First-principles data

When ScRh [R-3m] is calculated with PET-OMAD-S (machine-learned potential), the cell volume per atom is 16 Å³/atom. As measured, ScRh (Pm-3m) has a volume of 16.45 Å³/atom (diffraction).
We ran DFT (PBEsol) on TlYTe$_2$ [R$\bar{3}$m] and found that its bulk elastic modulus is 36 GPa.
We ran DFT (PBEsol) on trinickel silicide [Pm$\bar{3}$m] (at 3 GPa) and found that its cell volume per atom is 10 Å³/atom.
When B$_4$As$_3$N [P$\bar{4}$3m] is calculated with DFT (PBEsol) (remark: doubtful: the gap is so narrow that the bands may be crossed or inverted), the calculated band gap E$_g$ is 0.1 eV.